Simulation summary

Formula & Symmetry & System & measured & Functional & Remark & Result \\
\hline
monoclinic Br2Mn & C2/m, no. 12 & - & Br2Mn (P-3m1): band gap 5.1 eV (film, 2 layers, 1.7 K, scanning tunnelling spectroscopy) & r2SCAN+rVV10 & - & computed largest spacing between adjacent energy levels near the Fermi level 2.793 eV; computed energy gap between occupied and unoccupied states 2.793 eV \\
trigonal Ga2SeTe & P3m1, no. 156 & nanosheet, 3 layers thick & - & PBE+D3(BJ) & doubtful & E_vac − E_CBM 4.79 eV \\
(110) tetragonal BiPb surface & P4/mmm, no. 123 & film 10.0 angstroms in thickness & - & DFT-PBE & doubtful & average DOS within approximately ±0.2 eV of the Fermi level 0.645 states/eV per atom \\
monoclinic Cd2HgS8Zn5 & Pm, no. 6 & - & - & PBE+D3(BJ) & - & effective mass of electrons 0.16 m0 \\
NiCu2 & Immm & neutral Cu vacancy, 27-atom cell & - & DFT (r2SCAN) & - & mean outward NN displacement Δr around the defect -0.024 Å; maximum host-atom displacement 0.063 Å \\
Sn2AsBr & Pmn21 & sheet, 2 layers & - & GLLB-SC & - & computed bandgap 0.89 eV \\
WVO4 & Cmmm & (100) surface, 6.6 Å film & - & DFT-PBEsol & not the ground state & magnetization M 0.20 μB per atom \\
cubic Fe & Fm-3m, no. 225 & - & volume 11.58 Å³/atom (diffraction) & DFT-PBEsol & doubtful & volume 10.0 Å^3/atom \\
(10-10) NiAs-type BiNi surface & P6_3/mmc, no. 194 & film 14.5 angstroms in thickness & - & PBE+rVV10L & - & E_vac − EF 4.20 eV \\
(100) orthorhombic AlAs5Ga4 surface & Imm2, no. 44 & film 6.0 angstroms in thickness & - & HSE06@PBE & - & E_vac − E_CBM 4.66 eV \\
zinc-blende AlP & F-43m & Ga substituting for Al, 1 in 16 & - & PET-MAD-S 1.6 (machine-learned potential) & - & substitution energy 0.44 eV \\
FeB-type YNi & Pnma & (010) surface, 4.1 Å film & - & DFT-PBEsol & doubtful & E_vac − EF 3.23 eV \\
trigonal Hf3SSe5 & P3m1, no. 156 & substitutional Sn on the Hf site (Sn_Hf) (site 1 of 3), 1-in-12 replacement & - & PBE+D3(BJ) & - & substitution energy 3.56 eV \\
Zr2Co2PSb & R3m & (11-20) surface, 8.3 Å film & - & DFT-PBE & - & average nearest-neighbor distance 2.412 Å; slab thickness d between the centres of the outermost atoms 6.660 Å; minimum distance between any two atoms 2.291 Å \\
tetragonal FeNi5Pt2 & P4/mmm, no. 123 & substitutional Pd on the Ni site (Pd_Ni) (next to 8 Ni and 4 Pt), x_Pd = 10% & - & DFT (LDA) & - & average DOS within approximately ±0.4 eV of the Fermi level 1.292 states/eV per atom; electron spin polarization in an energy window around EF -32.93 %; net μ_spin per cell 12.35 μ_B; maximum atom-resolved spin moment 2.799 μ_B \\
rhombohedral BiSbSeTe2 & R3m, no. 160 & nanosheet, 2 layers thick & - & optB88-vdW & doubtful & ionization energy 5.27 eV \\
ZrTiPt2Si2 & Pmn21 & (100) surface, 7.7 Å film & - & PET-OMat-S (machine-learned potential) & - & surface formation energy 2.10 J m⁻² \\
(110) cristobalite-like GeSe2 surface & I-42d, no. 122 & film 12.2 angstroms in thickness & - & DFT (LDA) & doubtful: it includes the strain energy of another functional's geometry & surface formation energy 0.62 J m⁻² \\
monoclinic BrCl2Cs2I3Sn & Cm, no. 8 & - & - & DFT (r2SCAN) & - & computed bandgap 1.01 eV \\
monoclinic AlAs3Ga5P3 & Pm, no. 6 & - & - & PET-MAD-S 1.6 (machine-learned potential) & - & VRH shear modulus G 44.06 GPa; Young's modulus (Voigt–Reuss–Hill average) 109.5 GPa; Poisson's ratio (Voigt–Reuss–Hill average) 0.243; Vickers hardness (empirical model) 6.653 GPa; longitudinal sound speed in the polycrystalline material 5.397 km s⁻¹; isotropic aggregate VS 3.145 km s⁻¹ \\
MgZn4S4Se & R3m & (11-20) surface, 7.8 Å film & - & DFT-PBE & - & computed smallest direct gap 2.557 eV \\
HfWN2 & P-6m2 & V substituting for Hf, 1 in 9 & - & DFT-PBE & - & lattice parameter a 2.938 Å; lattice parameter c 5.848 Å; average bond length at the dopant site (6 nearest neighbors) 2.293 Å; change in average atomic volume -1.523 % \\
(010) monoclinic Al3AsPSb surface & Cm, no. 8 & film 8.2 angstroms in thickness & - & revPBE & doubtful: it includes the strain energy of another functional's geometry & surface formation energy 0.59 J m⁻² \\
CdO3Sn & - & (0001) slab, around 15 Å in thickness, indices relative to the ordered structure's axes, outermost Cd exchanged for Mg & - & WC & - & E_vac − E_CBM 4.54 eV \\